Calculated properties

ordered AlP0.5Sb0.5 in Pmc21, (001) plane strained biaxially by +0.5%; r2SCAN meta-GGA; volume per atom 24.8 Å³ per atom
ordered Mg0.5Cd0.5SnO3 in R3; DFT (PBEsol); hole effective mass (harmonic mean over directions) 1.891 m_e; G_VRH 77.49 GPa; polycrystalline Young's modulus (Hill) 201.3 GPa; C11 290.7 GPa; C12 131.2 GPa
ScAgSSe in Cm, (010) plane strained biaxially by -3%; HSE06 hybrid DFT; calculated VBM–CBM gap 1.65 eV
Ca2OS in R-3m; PET-OMat-S (machine-learned potential); C44 52.20 GPa; νH 0.254; polycrystalline longitudinal sound velocity 6.672 km/s; vt (polycrystal) 3.833 km/s; Debye temperature (elastic) 480.0 K
Mo3SSe4Te in Cm; PET-OMat-S+D3(BJ) (machine-learned potential) (remark: without LO-TO splitting); highest-frequency Γ mode without LO–TO splitting 399 1/cm
ordered CdS0.2Se0.6Te0.2 in R3m, pressure: 2 GPa; Stillinger-Weber (force field); volume per atom 27.2 Å³ per atom
AgSn2 intermetallic in Fm-3m, (111) plane strained biaxially by +1.6%; HSE06 hybrid DFT (remark: without LO-TO splitting); highest-frequency Γ mode without LO–TO splitting 123 1/cm
germanium antimonide in Fm-3m; r2SCAN meta-GGA; volume per atom 24.0 Å³ per atom
W3Sn intermetallic in Pm-3n; MS2 (remark: doubtful: it includes the strain energy of another functional's geometry); E_form 0.30 eV/atom
Mg3Zn2Te5 in I-4m2, +1.5% uniaxial strain along [001]; mBEEF; σ (uniaxial, tension positive) 0.542 GPa
TeSeO4 in C2221; DD-r²SCANH; calculated VBM–CBM gap 4.66 eV
NaSbTe2 in R-3m; GW (G₀W₀@r²SCAN); calculated minimum direct energy gap 1.574 eV; vs experimental value: NaSbTe2 (alloy, Fm-3m): band gap = 0.47 eV
LaZnInGa2 intermetallic in Imm2; PET-OMAD-S (machine-learned potential) (remark: without LO-TO splitting); highest-frequency Γ mode without LO–TO splitting 245 1/cm
ordered CdSe0.25Te0.75 in Cmmm, cell parameters taken from Ca4SeTe3; GAM; calculated VBM–CBM gap 0.00 eV
TiCoRhCu intermetallic in F-43m; DFT (PBEsol); net spin moment 0.13 μ_B/atom
ZrNbWPd intermetallic in Immm; r2SCAN meta-GGA; electronic DOS in a window of about ±0.2 eV centered on the Fermi energy 0.753 states/eV per atom
Sc3AlO in Pmmm; rev-vdW-DF2; electronic DOS in a window of about ±0.2 eV centered on the Fermi energy 0.601 states/eV per atom
Rb2NaLiSe2 in P-4m2; DFT (PBEsol); C13 16.56 GPa; C33 33.86 GPa; C44 10.11 GPa; νH 0.278; polycrystalline longitudinal sound velocity 3.307 km/s; vt (polycrystal) 1.835 km/s
InGaAlVAs4 in Pm, [100] axis strained by +2.4%, remaining dimensions unchanged; SevenNet-0 (machine-learned potential); strain energy Es 3.540 meV/atom; σ (uniaxial, tension positive) 1.866 GPa
Sb3GaS4Te2 in Cm; HSE06+D3(BJ); calculated VBM–CBM gap 1.07 eV
CaZrP (calcium zirconium phosphide) in P4/nmm; r2SCAN meta-GGA; ρph(300 K) in the ab plane 12.98 μΩ cm; phonon-limited resistivity along the c axis at 300 K 213.8 μΩ cm; λe-ph 0.165; electron mean free path at 300 K 19.24 nm
HfSeH2 in Pmn21; HSE06 hybrid DFT; lowest optical phonon frequency at Γ (imaginary shown as negative) 86.56 1/cm
Si6CGe5 in C2; r2SCAN meta-GGA; E_form 0.10 eV/atom
In3GaAlAs5 in Cm; HSE06 hybrid DFT; E_form -0.43 eV/atom
1T-tin disulfide; HSE06+D3(BJ); calculated VBM–CBM gap 2.34 eV; vs experimental value: band gap = 2.22 eV (hexagonal, 300 K)
Ba2LaTaO6 (barium lanthanum tantalum oxide) in C2/m; DFT (PBEsol); bulk modulus B 132 GPa
Rh2FeAl intermetallic in P4/mmm; MACE-MPA-0 (machine-learned potential); volume per atom 13.7 Å³ per atom
ordered In0.4Ga0.6Sb in Imm2; PET-OMat-S (machine-learned potential); Debye temperature (elastic) 213.8 K
Cu2Sn intermetallic in Fm-3m; PET-OMat-S (machine-learned potential); E_form 0.23 eV/atom
Mg6Zn3Cd in Cm; SCAN; electronic DOS in a window of about ±0.4 eV centered on the Fermi energy 0.310 states/eV per atom
TaW2MoP4 (tantalum tungsten molybdenum phosphide) in C2; SevenNet-0 (machine-learned potential); E_form -0.60 eV/atom
cubic BaSnO3 in Pm-3m; PBE0; calculated minimum direct energy gap 3.254 eV; vs experimental value: smallest direct gap = 3.57 eV (cubic perovskite, single crystal, 300 K, STEM-EELS)